Measurements on unstrained TiO2 (rutile, P42/mnm) find a highest zone-centre phonon of 826 cm⁻¹ (single crystal, B2g mode).
Task: estimate the PBE result for titanium(IV) oxide-II [Pbcn] (+1.5% (010) biaxial strain) (remark: without LO-TO splitting).
Answer: highest Γ-point phonon frequency 766 cm-1

In the lab, unstrained PbS (Fm-3m) shows a highest zone-centre phonon of 65 cm⁻¹ (at 300 K).
Task: estimate the MS2 result for galena (PbS) [Fm-3m] (+2.25% biaxial strain in the (001) plane) (remark: without LO-TO splitting).
Answer: highest Γ-point phonon frequency 62 cm-1

Q: What does SevenNet-l3i5 (machine-learned potential) give for TiCo$_2$RuSi$_8$ [P4/mmm] (remark: without LO-TO splitting)?
A: The highest Γ-point phonon frequency is 437 cm-1.

Q: What does MACE-MPA-0 (machine-learned potential) give for PdFe2CoNi8 [P4/mmm] (remark: without LO-TO splitting)?
A: The highest Γ-point phonon frequency is 256 cm-1.

Q: What does r2SCAN give for Pb3ZrTi2O9 [Cm] (remark: without LO-TO splitting)?
A: The highest Γ-point phonon frequency is 808 cm-1.

Q: What does PET-MAD-S 1.6+D3(BJ) (machine-learned potential) give for AlB$_2$N$_2$P [Cm] (remark: without LO-TO splitting)?
A: The highest Γ-point phonon frequency is 1404 cm-1.

Task: estimate the PBEsol result for ordered Sn$_{0.5}$Ge$_{0.5}$O$_2$ [Pnc2] (remark: without LO-TO splitting).
Answer: highest Γ-point phonon frequency 746 cm-1

Task: estimate the MACE-MPA-0 (machine-learned potential) result for NbW$_2$MoC$_4$ [Pmm2] (remark: without LO-TO splitting).
Answer: highest Γ-point phonon frequency 622 cm-1

Q: What does PET-OMAD-S (machine-learned potential) give for ordered Zr$_{0.25}$Hf$_{0.75}$Si [Pmm2] (remark: without LO-TO splitting)?
A: The highest Γ-point phonon frequency is 359 cm-1.

Q: What does PBE give for Ag$_3$FBr$_2$ [P$\bar{3}$m1] (remark: without LO-TO splitting)?
A: The highest Γ-point phonon frequency is 169 cm-1.

Task: estimate the PBEsol result for LiTaO$_3$ (lithium metatantalate) [R$\bar{3}$c] (-0.75% uniaxial strain parallel to [1$\bar{1}$00]) (remark: without LO-TO splitting).
Answer: highest Γ-point phonon frequency 906 cm-1

Task: estimate the PET-MAD-S 1.6 (machine-learned potential) result for a sheet of MoS2 (remark: without LO-TO splitting).
Answer: highest Γ-point phonon frequency 435 cm-1